Simulation summary

TiWCu2 intermetallic (Pmm2, no. 25) by DFT (PBE) -> cell volume per atom 14.3 Å³/atom
barium zirconium titanium oxide Ba2ZrTiO6 (Amm2, no. 38) by DFT (PBE) -> cell volume per atom 14.5 Å³/atom
calcium copper vanadium oxide CaCuV4O12 (P-1, no. 2), (001)-plane biaxial strain: -1.5% by DFT (PBE) -> cell volume per atom 13.6 Å³/atom
sodium copper selenide NaCuSe (P4/nmm, no. 129), (110)-plane biaxial strain: +0.8% by PET-MAD-S 1.6+D3(BJ) (machine-learned potential) -> cell volume per atom 18.1 Å³/atom; vs experiment: unstrained NaCuSe (P4/nmm): volume = 19.11 Å³/atom (diffraction)
hafnium molybdenum nitride HfMo2N3 (P6_3/mmc, no. 194), (11-20)-plane biaxial strain: +3% by DFT (r2SCAN) -> cell volume per atom 11.0 Å³/atom
hafnium titanium nickel silicide HfTiNi2Si4 (Pm, no. 6) by MACE-MPA-0 (machine-learned potential) -> cell volume per atom 14.2 Å³/atom
PtSiCSn (P3m1), at 12 GPa by PET-OMat-S (machine-learned potential) -> cell volume per atom 15.3 Å³/atom
VPdTe2S2 (P2/m, no. 10) by PET-OMat-S (machine-learned potential) -> cell volume per atom 22.5 Å³/atom
Rb2ClI (R-3m, no. 166) by DFT (PBEsol) -> cell volume per atom 42.0 Å³/atom
lithium mercury phosphide LiHgP (F-43m, no. 216), (111)-plane biaxial strain: +2% by DFT-LDA -> cell volume per atom 18.6 Å³/atom
yttrium scandium gallium nitride YScGa4N6 (Cm, no. 8), (100)-plane biaxial strain: +0.8% by DFT (r2SCAN) -> cell volume per atom 12.9 Å³/atom
SiGe (I-4m2, no. 119) by DFT (r2SCAN) -> cell volume per atom 21.5 Å³/atom
RuCuAl2 intermetallic (P4mm, no. 99) by DFT (PBE) -> cell volume per atom 13.5 Å³/atom
tin lead sulfide SnPb2S3 (Immm, no. 71) by LAK -> cell volume per atom 27.5 Å³/atom
lead tin titanium oxide Pb2SnTiO6 (P4/mmm, no. 123), 3 GPa by DFT (PBEsol) -> cell volume per atom 12.6 Å³/atom
hafnium tungsten molybdenum nitride Hf2WMo3N6 (P3m1, no. 156), 4.5 GPa by MACE-MPA-0 (machine-learned potential) -> cell volume per atom 10.6 Å³/atom
rhombohedral BaTiO3 (R3m, no. 160), -1% uniaxial deformation along [0001] by DFT (PBE) -> cell volume per atom 13.4 Å³/atom; vs experiment: unstrained BaTiO3 (R3m): volume = 12.84 Å³/atom (diffraction)
RbGeBr2I (P4/mmm, no. 123) by DFT (r2SCAN) -> cell volume per atom 35.6 Å³/atom
TaAl3 (Cmmm) by optB88-vdW -> cell volume per atom 16.5 Å³/atom; vs experiment: TaAl3 (I4/mmm): volume = 15.75 Å³/atom (293 K, diffraction)
lanthanum tungsten oxide La2WO6 (I-42m, no. 121), (001)-plane biaxial strain: +1% by CHGNet 0.3.0 (machine-learned potential) -> cell volume per atom 17.1 Å³/atom; vs experiment: unstrained La2WO6 (Pmn21): volume = 15.04 Å³/atom (298 K, diffraction)
Fe3Co7 intermetallic (Amm2, no. 38), (001)-plane biaxial strain: -1% by DFT (PBEsol) -> cell volume per atom 10.4 Å³/atom
niobium copper silicide Nb5Cu4Si4 (I4/m, no. 87), (001)-plane biaxial strain: +1% by MACE-MPA-0 (machine-learned potential) -> cell volume per atom 14.6 Å³/atom; vs experiment: unstrained Nb5Cu4Si4 (I4/m): volume = 14.38 Å³/atom (diffraction)
NbCu intermetallic (R-3m, no. 166) by DFT (PBEsol) -> cell volume per atom 15.1 Å³/atom
LaMg3 (Fm-3m) by DFT (r2SCAN) -> cell volume per atom 26.2 Å³/atom; vs experiment: volume = 26.16 Å³/atom (diffraction)
hafnium zirconium tin oxide Hf2ZrSnO8 (P1, no. 1), +1.6% uniaxial deformation along [001] by PET-OMat-S (machine-learned potential) -> cell volume per atom 12.1 Å³/atom
tantalum titanium carbide TaTiC (P-3m1, no. 164) by DFT (PBEsol) -> cell volume per atom 13.2 Å³/atom
copper zinc oxide CuZn3O4 (C2/m, no. 12) by PET-OMat-S (machine-learned potential) -> cell volume per atom 10.4 Å³/atom
Pb2SeTe (P-4m2, no. 115) by DFT (PBE) -> cell volume per atom 44.8 Å³/atom
rubidium nitride RbN2 (I4/mmm, no. 139) by PET-OMat-S (machine-learned potential) -> cell volume per atom 23.0 Å³/atom
Al4P2AsSb (P-42m), -3.6% uniaxial strain along [110] by PBE+D3 -> cell volume per atom 23.2 Å³/atom
TiTaAl2 intermetallic (P4/mmm, no. 123) by PET-OMat-S (machine-learned potential) -> cell volume per atom 16.5 Å³/atom
hexagonal Na3Sb (P6_3/mmc, no. 194) by DFT (PBEsol) -> cell volume per atom 28.8 Å³/atom; vs experiment: volume = 29.48 Å³/atom (diffraction)